Computed values

Crystal	Space group	System	measured	Theory	Result
B4 Np1 Tc1	Cmmm	-	-	r²SCAN	magnetic moment per atom 0.0 Bohr magnetons per atom
Ca3 Mo1 O6	P21/c	-	-	HSE06	volume per atom 13 Å3/atom
Ga1 Pd2 Sc1	Fm-3m	-	-	r2SCAN+rVV10	mass density 8.64 g/cm³; decomposition energy ΔE_d (compound minus competing phases) -14 meV per atom; E_coh 4.91 eV/atom; density of states at the Fermi energy 0.46 per eV per atom
titanium digermanide (TiGe2)	Cmcm	compare: mixture	TiGe2 (Fddd): volume 15.97 Å³/atom (diffraction)	PBEsol	PBEsol equilibrium volume 15.69 Å3/atom; PBEsol formation enthalpy ΔH_f at 0 K -0.504 eV/atom
TlAuTe	P213	-	-	r²SCAN	mass density 9.50 g/cm³; decomposition energy ΔE_d (compound minus competing phases) 58 meV per atom; E_coh 2.79 eV/atom
Rb1 S2 Sb1	C2/c	-	-	r²SCAN	magnetic moment per atom 0.0 Bohr magnetons per atom
Au1 I3 Rb1	C2/m	-	volume 40.85 Å³/atom (295 K, diffraction)	r2SCAN+rVV10	volume per atom 40 Å3/atom
As1 Hg1 Pd5	P4/mmm	-	-	r²SCAN	ΔH_f -0.3 eV/atom
As2 Os1 Rh1	Pmn21	-	-	PBEsol	ΔH_f -0.2 eV/atom
K1 Sb1 Zn1	P63/mmc	-	-	r2SCAN+rVV10	electron DOS mass 0.19 mₑ; lightest principal electron mass 0.07 mₑ; maximum directional electron effective mass 1.19 mₑ; interband spacing to the next-higher band at the electron band edge 0.04 eV; hole density-of-states effective mass 0.88 mₑ; effective hole mass m_h* along the direction of smallest mass 0.23 mₑ
B1 Co2 La1 Si1	I4mm	-	-	linear response in PBEsol	electron-phonon coupling constant λ 0.27
Y1 Zn2	Imma	-	-	r2SCAN, from the Fermi surface	average unscreened plasma frequency 4.11 eV
bismuth orthoniobate (BiNbO4)	C2/c	-	-	a calculation of effective masses (r2SCAN on HSE06's structure, without spin-orbit coupling)	direction-averaged hole mass 0.87 mₑ; electron DOS mass 2.929 mₑ; lightest principal electron mass 0.629 mₑ; maximum directional electron effective mass 8.828 mₑ; interband spacing to the next-higher band at the electron band edge 0.60 eV; hole density-of-states effective mass 1.919 mₑ
As1 Se2 Tl1	Cm	-	-	r²SCAN	magnetic moment per atom 0.0 Bohr magnetons per atom
CaCu5-type LaCu5	-	-	-	r2SCAN+rVV10	volume per atom 15 Å3/atom
As5 Cd6 Cs2	I4/mmm	-	-	r2SCAN, from the Fermi surface	average unscreened plasma frequency 1.61 eV